Within HSE06, the (10-10) surface of TiIrPt (P63/mmc) (11.3 Å film) is found to have a calculated bandgap energy of 0.00 eV.
tetragonal CoPt4Zn (P4/mmm) was studied in PET-OMat-S (machine-learned potential), where its compression modulus equals 201 GPa.
B substituting for Zn in orthorhombic ZnSiN2 (Pna21) (1 in 8) was studied in HSE06, where its calculated largest spacing between adjacent energy levels near the Fermi level equals 3.460 eV, its calculated gap between the highest occupied and lowest unoccupied levels equals 0.759 eV, its net spin magnetic moment per cell equals 1 μB and its largest single-site spin moment (m_max) equals 0.084 μB.
The (110) surface plane of orthorhombic NbReS2Te2 (Imm2) (t_film = 15.3 Å) was studied in optPBE-vdW, where its DOS near EF (about ±0.2 eV) equals 0.490 states/eV per atom.
rhombohedral CaZnAsH (R-3m) was studied in PBEsol, where its compression modulus equals 59 GPa.
In experiments on KBiSe2 (R-3m), the optical gap is 1.09 eV (at room temperature, by diffuse reflectance, on a powder). Within PBEsol, the (11-20) surface of KBiSe2 (R3m) (8.4 Å film) is found to have a calculated bandgap energy of 1.73 eV.
Within PBEsol, the Ni_Pd defect in orthorhombic NbPdSi (Pnma) (1 of 8 replaced) is found to have a DOS near EF (about ±0.4 eV) of 0.573 states/eV per atom.
Within HISS, the (100) surface of Ca6GaAl (I4/mmm) (10.5 Å film) is found to have a calculated bandgap energy of 0.00 eV.
monoclinic TaSnS4 (C2/m) was studied in rVV10, where its softest optical mode frequency at q = 0 (negative if unstable) equals -55.53 1/cm.
The (10-10) surface of HfNiAuAl (P-3m1) (7.3 Å film) was studied in r2SCAN, where its surface energy γ equals 2.21 J/m².
The Ti_Hf defect (6-fold site) in monoclinic Hf3Co4Ge4 (C2/m) (1 of 9 replaced) was studied in HSE06, where its DOS near EF (about ±0.4 eV) equals 0.366 states/eV per atom.
Within TM, ScPtPdIn (F-43m) is found to have a DOS near EF (about ±0.2 eV) of 0.473 states/eV per atom and a ⟨vF⟩ of 6.656 10⁵ m/s.